First-principles data

| crystal | space group | system | method | remark | result | expt. |
|---|---|---|---|---|---|---|
| PtPdSi2(010) | Pmc2_1 | 18.2 Å thick | DFT (LDA) | - | E_vac − EF 5.08 eV | - |
| PbSnSe3 | - | two-dimensional crystal | rev-vdW-DF2 | - | lattice parameter a 3.991 Å; lattice constant b 6.918 Å; ⟨dNN⟩ 2.792 Å; thickness between the outermost atoms 7.259 Å; Se–neighbour distance averaged over the 3 closest atoms 2.796 Å | - |
| PdAu(10-10) | R-3m | 6.5 Å thick | DFT (PBEsol) | - | ⟨dNN⟩ 2.732 Å; slab thickness between the outermost nuclei 5.512 Å; minimum nearest-neighbour distance 2.675 Å | - |
| theta-Al2O3 | C2/m | (100) surface, 22.9 Å film | PBE+D3 | - | E_vac − E_VBM 6.76 eV | - |
| Cs2HF(11-20) | R-3m | 6.6 Å thick | HSE06@PBE | - | calculated bandgap 3.09 eV | - |
| Nb2CAs MAX phase | P63/mmc | Ge substituting for As, 1 in 8 | DFT (r2SCAN) | - | energy of substitution 0.59 eV | - |
| Mo2CuNiAl8 | P4/mmm | substitutional cadmium on the aluminum site (Cd_Al), 1-in-16 replacement | DFT (PBEsol) | - | electronic DOS in a window of about ±0.4 eV centered on the Fermi energy 0.228 states/eV per atom | - |
| cubic BaTiO3 | Pm-3m | - | PBE+U | - | volume 13.1 Å3/atom | volume = 13.61 Å³/atom (diffraction) |
| CrPS4 | C2/m | - | rev-vdW-DF2 | - | volume 19.9 Å3/atom | CrPS4 (C2): volume = 20.16 Å³/atom (diffraction) |
| HfMoAs2(010) | Imm2 | 7.1 Å thick | DFT (PBEsol) | - | E_vac − EF 4.46 eV | - |
| Hf4SSe6Te | Pm | substitutional phosphorus on the selenium site (P_Se) (site 4 of 6), 1-in-12 replacement | optB88-vdW | - | calculated energy gap between occupied and unoccupied states 0.000 eV | - |
| CaCu5-type LaCu5 | - | - | SCAN | - | electronic DOS in a window of about ±0.4 eV centered on the Fermi energy 0.576 states/eV per atom | - |
| InGaAl2O6 | R3 | neutral indium-on-gallium antisite (In_Ga), relative to the pure elements, supercell of 40 atoms | PET-OMat-S (machine-learned potential) | - | energy of formation 0.98 eV | - |
| cubic SnTe | - | - | DFT (PBEsol) | doubtful | polycrystalline longitudinal sound velocity 3.685 km s⁻¹; transverse wave speed cT in a polycrystalline solid 2.186 km s⁻¹; elastic Debye temperature θD 229.6 K | longitudinal speed of sound = 3005 m/s, transverse speed of sound = 1838 m/s, Debye temperature = 150 K (rock salt, 300 K) |
| Ti4S2Se3Te3 | P3m1 | - | r2SCAN+rVV10 | - | electronic DOS in a window of about ±0.4 eV centered on the Fermi energy 0.539 states/eV per atom | - |
| CdZnSnGeO6 | R3 | - | hybrid DFT (HSE06) | doubtful: it includes the strain energy of another functional's geometry | ΔH_mix relative to CdZnSn2O6 (R3) and CdZnGe2O6 (R3) 15.11 meV atom⁻¹ | - |
| GeSiO4(001) | P2_1 | 21.1 Å thick | DFT (PBEsol) | - | calculated minimum direct band gap 2.851 eV | - |
| 4H-SiC(10-10) | - | 10.7 Å film with H-terminated surfaces | DFT (LDA) | - | calculated minimum direct band gap 2.507 eV | bulk SiC (3C, F-43m): smallest direct gap = 6.0 eV (298 K) |
| CuSnO2(100) | P4/nmm | 3.8 Å thick | DFT (PBEsol) | - | electronic DOS in a window of about ±0.2 eV centered on the Fermi energy 0.215 states/eV per atom | - |
| NbVN2 | Pmm2 | neutral Nb-on-V antisite, 32-atom cell | DFT (r2SCAN) | - | electronic DOS in a window of about ±0.4 eV centered on the Fermi energy 0.140 states/eV per atom | - |
| InGaSb2(11-20) | P3m1 | 4.5 Å thick | DFT (PBEsol) | - | ⟨dNN⟩ 2.647 Å; slab thickness between the outermost nuclei 3.033 Å; minimum nearest-neighbour distance 2.603 Å | - |
| β-Si3N4 | P63/m | O substituting for N (site 2 of 2), 6.25% O | DFT (PBE) | - | calculated largest eigenvalue gap in the neighborhood of the Fermi level 3.992 eV; calculated energy gap between occupied and unoccupied states 0.000 eV | undoped Si3N4 (amorphous): band gap = 5.0 eV (approximate value) |
| C40 VSi2 | - | substitutional titanium on the vanadium site (Ti_V), 11.1% Ti-doped | WC | - | electronic DOS in a window of about ±0.4 eV centered on the Fermi energy 0.433 states/eV per atom | - |
| ZnCd2Hg3S3Te3(010) | Cm | 6.5 Å thick | DFT (r2SCAN) | - | EA 4.29 eV | - |